PtNiSi2 (P21/m), Pm order with 50% unlike pairs / GGA-PBE / density of states within about 0.4 eV of the Fermi level: 0.321 states/eV per atom / energy relative to the Pmc21 order: -5.395 meV/atom
Be₂S₄SeZn₃ (R3m) / GGA-PBEsol / static dielectric constant: 9
HfN₅Nb₂Ta₂ (Amm2) / PET-OMat-S (machine-learned potential) / highest zone-centre vibration of the computed cell: 638.8 cm⁻¹ / energy relative to the I4mm order with 40% unlike pairs: 10.85 meV/atom
PtSe2, sheet, +1% uniaxial strain in its plane, at right angles to a shortest lattice vector, other dimensions held / HSEsol / electron affinity: 4.3 eV
rock-salt HfN (Fm-3m), +2.25% biaxial strain in the (001) plane, other dimensions held / MACE-MPA-0 (machine-learned potential) / lowest optical phonon at the zone centre (negative if imaginary): 354.9 cm⁻¹
CsCl-type MgSc, +1.6% uniaxial deformation along [110], cell otherwise fixed / PET-MAD-S 1.6 (machine-learned potential) / energy relative to the unstrained cell: 2.108 meV/atom / uniaxial stress, positive in tension: 1.768 GPa
AsCdClMn (P3m1), same cell size and shape as CdZnAsCl / LDA / calculated band gap: 0.0 eV
Nb6WC2As5 (P3m1) / PET-OMAD-S (machine-learned potential) / lowest optical phonon at the zone centre (negative if imaginary): 53.43 cm⁻¹
HfO₄Zr (Cmmm), under biaxial strain of -3% in the (001) plane, other dimensions fixed / PBE0@PBE / calculated band gap: 6.7 eV
hexagonal CsF₃Ni / PBE+U / largest spin moment on one atom: 1.820 μB [experiment: ordered moment = 2.26 μB (for Ni, neutron diffraction)]
TiSiO4 (I-4) / GGA-PBE / hole mass (harmonic mean over directions): 1.661 m_e / shear modulus (Hill average): 25.69 GPa / Young's modulus (Hill average): 71.23 GPa / elastic constant C11: 143.6 GPa / elastic constant C12: 75.29 GPa
Cr₄Ir₇Si₆ (Im-3m) / GGA-PBE / net magnetic moment: 0.7 μB per atom
SSeTe₂Zn₄ (R3m) / GGA-PBE / formation energy: -0.6 eV per atom
P₂Sb (P2₁/m) / LDA / calculated band gap: 0.0 eV
double perovskite FeMn₂O₆Sb / PBE+U / net magnetic moment: 0.5 μB per atom [experiment: FeMn2O6Sb (ilmenite-type, Fe/Sb disordered, R-3): saturation moment per atom = 0.435 μB (ceramic, 10 K, SQUID magnetometry)]
NbSnS3Se (P3m1) / LDA / density of states within about 0.2 eV of the Fermi level: 0.531 states/eV per atom
orthorhombic perovskite O₃SrZr (Pnma), uniaxial strain ∥ [010]: -1% / PET-OMat-S+D3(BJ) (machine-learned potential) / volume: 14 Å³ per atom [experiment: unstrained O3SrZr (Pnma): volume = 13.79 Å³/atom (diffraction)]
cubic AsGa, under 3 GPa pressure / PBE+D3(BJ) / mean electron effective mass: 0.04 electron masses [experiment: AsGa (zincblende, F-43m) at ambient pressure: electron mass = 0.068 m_e]
ScTe (Fm-3m), same cell size and shape as ScSe / GGA-PBEsol (remark: without LO-TO splitting) / highest zone-center phonon frequency: 313 cm⁻¹
IK (Fm-3m) / PBE+D3(BJ) / calculated smallest direct gap: 4.040 eV [experiment: band gap = 6.0 eV (rocksalt)]
PbZnSSe (R3m) / GGA-PBEsol / volume: 22 Å³ per atom
NiO, atomically thin sheet, biaxial in-plane strain ε = -1.5% / GGA-PBEsol (remark: doubtful) / energy relative to the unstrained cell: 12.97 meV/atom
GeO₈Si₂Sn (C2) / GGA-PBE / hole mass (harmonic mean over directions): 3.663 m_e
FK₃Te (Pm-3m), (001)-plane biaxial strain: +1.2% / PBE+D3 (remark: doubtful) / volume: 29 Å³ per atom
C₂NbSi (P6₃mc) / optB88-vdW / bulk modulus: 187 GPa
La₄SSe₃ (Pm-3m), same cell size and shape as Lu₄Se₃S / GGA-PBE / mean distance to the nearest neighbour: 2.789 Å / mean distance from the La site to its 6 nearest neighbours: 2.789 Å
Ge₃Nb₅ (I4/mcm), (001)-plane biaxial strain: -1% / r²SCAN / strain normal to the (001) plane: 0.818 %
rock-salt ScSb (Fm-3m), +2% uniaxial strain along [001], other dimensions held / LDA (remark: without LO-TO splitting) / highest zone-center phonon frequency: 228 cm⁻¹
theta-Al₂O₃, (001)-plane biaxial strain: +1.5% / HSEsol / calculated smallest direct gap: 6.194 eV [experiment: unstrained Al2O3 (α, R-3c): band gap = 8.7 eV (single crystal)]
CrNbO₁₀S₂ (P4) / r²SCAN (remark: doubtful: the cells may be in different spin or electronic states, so their differences needn't come from the stated change) / net magnetic moment: 0.2 μB per atom
HfO₄Ti (P2₁/c) / GGA-PBEsol / shortest distance from O to its first shell of neighbours: 1.935 Å / longest distance from O to its first shell of neighbours: 2.093 Å
CuAu-ordered GaInSb₂, (110)-plane biaxial strain: -1.5% / PET-MAD-S 1.6 (machine-learned potential) / energy relative to the unstrained cell: 3.088 meV/atom / mean in-plane stress, positive in tension: -1.032 GPa